First-principles data

Q: What does HSE06@PBE give for SiCO4 [P21] (+2.4% biaxial strain in the (001) plane, other dimensions held)?
A: The calculated Eg^dir is 8.281 eV.

Task: estimate the AM05 result for face-centered cubic niobium (remark: doubtful: the cell is unstable against strain in DFT).
Answer: single-crystal elastic constant C11 -26.35 GPa, single-crystal elastic constant C12 276.9 GPa and single-crystal elastic constant C44 -63.31 GPa

Q: What does DFT (r2SCAN) give for Sn2Ge3Si3 [Pm]?
A: The average volume per atom is 24.6 A^3/atom.

Task: estimate the PBE+D3(BJ) result for TiSnS4 [P-3m1] (+1.6% (0001) biaxial strain, out-of-plane dimension fixed).
Answer: minimum optical phonon frequency ω_min at the Γ point (imaginary modes negative) 31.60 cm-1

Task: estimate the TASK result for Ga4PAs3 [I-42m] (-1.5% equibiaxial strain in (001)).
Answer: calculated Eg^dir 1.729 eV
In the lab, Ga4PAs3 (alloy, F-43m) shows a band gap of 1.72 eV (film, photoluminescence).

Task: estimate the DFT (PBE) result for ScPb2PS6 [Fm-3m].
Answer: DOS within ~0.2 eV of EF 0.452 states/eV per atom

Q: What does r2SCAN+D3(BJ)-ATM give for LaBiAl2O6 [R32]?
A: The mh* (harmonic average over directions) is 1.811 m_0.

Task: estimate the SevenNet-0 (machine-learned potential) result for SiGa [P63mc] (remark: doubtful: it relaxed to a cell whose proportions differ from the given one's by over 8%).
Answer: ΔE (vs. I-4m2 phase) -125.7 meV per atom

Q: What does PET-OMat-S+D3(BJ) (machine-learned potential) give for Ti3SiO8 [C2/m] (-1% equibiaxial strain in (001))?
A: The average volume per atom is 9.7 A^3/atom.

Q: What does DFT (r2SCAN) give for MgFeO2 [R-3m]?
A: The Fermi-level density of states is 0.439 states/eV per atom, the average electron speed at the Fermi level is 2.548 10⁵ m/s, the spin polarisation near the Fermi level is -100 % and the maximum site-projected spin moment is 3.492 Bohr magnetons.

Q: What does DFT (PBE) give for rutile tin dioxide [P42/mnm]?
A: The formation energy per atom is -1.57 eV/atom.
When it is measured, the formation enthalpy is -138.8 kcal/mol (rutile).

Task: estimate the GW (G₀W₀@PBEsol) result for 4H-silicon carbide (-4.5% (0001) biaxial strain, out-of-plane dimension fixed).
Answer: calculated Eg^dir 4.139 eV
In the lab, unstrained SiC (cubic, F-43m) shows a smallest direct gap of 6.0 eV (300 K).

Task: estimate the MACE-MPA-0 (machine-learned potential) result for BaCaTiZrO6 [F-43m].
Answer: minimum optical phonon frequency ω_min at the Γ point (imaginary modes negative) -160.2 cm-1

Q: What does revPBE give for Hf2TiSe6 [Immm]?
A: The net magnetic moment μ is 0.07 μB/atom.

Task: estimate the PET-OMAD-S (machine-learned potential) result for Ga4Sb3Bi [P-43m].
Answer: ΔE (vs. P-4m2 phase) 0.33 meV per atom

Q: What does DFT (PBEsol) give for CuAgCl2 [P-4m2] (under 1 GPa)?
A: The lattice parameter along the a axis is 3.736 Å, the lattice parameter c is 6.045 Å, the crystal density is 4.768 g/cm^3, the average distance from each atom to its closest neighbor is 2.343 Å, the minimum first-shell distance around Cl is 2.278 Å and the maximum first-shell bond length around chlorine is 2.539 Å.

Q: What does DFT (r2SCAN) give for HfZr2TiO8 [Cmm2] (-3% equibiaxial strain in (001)) (remark: doubtful)?
A: The average electron effective mass is 1.50 m_0.

Task: estimate the GFN1-xTB (tight binding) result for δ-titanium nitride (+0.75% equibiaxial strain in (001)).
Answer: minimum optical phonon frequency ω_min at the Γ point (imaginary modes negative) 267.0 cm-1

Q: What does hybrid DFT (HSE06) give for CdHgSbCl [P3m1]?
A: The calculated band gap Eg is 0.00 eV.

Q: What does DFT (PBE) give for IrNi2Si6 [Immm]?
A: The formation energy per atom is -0.42 eV/atom.

Q: What does DFT (PBE) give for HfMoSTe3 [P3m1]?
A: The DOS within ~0.2 eV of EF is 0.332 states/eV per atom.

Q: What does PET-OMAD-S (machine-learned potential) give for V6Cu2CO [P4/mmm] (+3% equibiaxial strain in (001))?
A: The strain energy per atom is 24.81 meV per atom and the mean biaxial stress (tension positive) is 10.92 GPa.

Q: What does TPSS give for aluminum antimonide (AlSb) [F-43m]?
A: The average volume per atom is 29.9 A^3/atom.
As measured, it has a volume of 28.86 Å³/atom (diffraction).

Task: estimate the HSEsol result for spinel magnesium indium oxide [Fd-3m].
Answer: calculated band gap Eg 3.22 eV